Simulation summary

At the DFT (LDA) level, PbGaSnH (P3m1, no. 156) shows a calculated band gap of 0.00 eV.

According to HSE06@PBE, B3 aluminum arsenide (in the GaAs lattice) has a calculated band gap of 2.10 eV. In the lab, unstrained AlAs (zincblende, F-43m) shows a band gap of 2.15 eV (300 K, indirect, excitonic gap, photoluminescence).

At the HSE06@PBE level, w-boron nitride shows a calculated band gap of 6.57 eV. As measured, BN (hexagonal, P63/mmc) has a band gap of 5.8 eV (298 K).

At the GW (G₀W₀@LDA) level, zinc-blende indium(III) phosphide shows a calculated band gap of 1.24 eV. In the lab, it shows a band gap of 1.34 eV (zinc blende, 300 K).

At the GW (G₀W₀@PBE) level, B3 aluminium phosphide (biaxially strained by +1% in the (001) plane) shows a calculated band gap of 2.22 eV. In the lab, unstrained AlP (zincblende, F-43m) shows a band gap of 2.45 eV (298 K, indirect).

At the HSE03 level, ZnInGaSe4 (I-4) shows a calculated band gap of 1.95 eV.

At the HSE06@PBE level, Ga2AlSb3 (I-4m2) shows a calculated band gap of 1.02 eV.

According to HSE06@PBE, perovskite cesium calcium fluoride has a calculated band gap of 9.38 eV.

According to mBJ, SrCd2As2 (P-3m1, no. 164) has a calculated band gap of 1.13 eV.

At the PBE0@PBE level, K3AuO (Pm-3m) (-1.5% biaxial strain in the (001) plane, other dimensions held) shows a calculated band gap of 2.56 eV.

At the HSE06@PBE level, cubic lithium antimonide (uniaxially strained by +1.6% along [110], zero transverse strain) shows a calculated band gap of 1.13 eV. In the lab, unstrained Li3Sb (β, Fm-3m) shows a band gap of 1.25 eV.

According to HSEsol, marcasite-type iron diphosphide (remark: doubtful: the k-points may have missed a band edge, or a crossing of bands) has a calculated band gap of 1.59 eV. In the lab, FeP2 (Pnnm) shows a band gap of 0.4 eV (C18).

According to RPBE, Al2PAs (P-4m2) (+3% biaxial strain in the (001) plane) has a calculated band gap of 1.37 eV.

At the r²SCAN+rVV10 level, breithauptite (nickel antimonide) shows a calculated band gap of 0.00 eV.

At the DFT-PBEsol level, rock-salt magnesium sulphide (under uniaxial strain of -3% in the [110] direction) shows a calculated band gap of 2.57 eV.

According to mBJ, galena (PbS) (Fm-3m) has a calculated band gap of 1.02 eV. When PbS (Fm-3m) is measured, the band gap is 0.4 eV (298 K).

According to DFT (r2SCAN), NbMoCN (P3m1) has a calculated band gap of 0.00 eV.

According to hybrid DFT (HSE06), KLaTe2 (R-3m, no. 166) has a calculated band gap of 2.22 eV.

According to DFT (LDA), diamond cubic Si (Fd-3m) has a calculated band gap of 0.48 eV. In the lab, it shows a band gap of 1.1 eV (diamond structure, 0 K).

At the GW (G₀W₀@PBE) level, LiI (P63mc) shows a calculated band gap of 6.36 eV. Experiment gives LiI (P63mc) an optical gap of 6.12 eV (film, exciton spectrum).

At the hybrid DFT (HSE06) level, soda niter (sodium nitrate) shows a calculated band gap of 5.08 eV.

At the hybrid DFT (HSE06) level, CuScO2 (R-3m) shows a calculated band gap of 3.00 eV. As measured, CuScO2 (phase not stated) has a band gap of 3.5 eV.

At the hybrid DFT (HSE06) level, HfPdPb (F-43m, no. 216) (in the HfPdSn lattice) shows a calculated band gap of 0.50 eV.

According to HSE06@PBE, antifluorite rubidium monoxide (Fm-3m, no. 225) has a calculated band gap of 2.96 eV.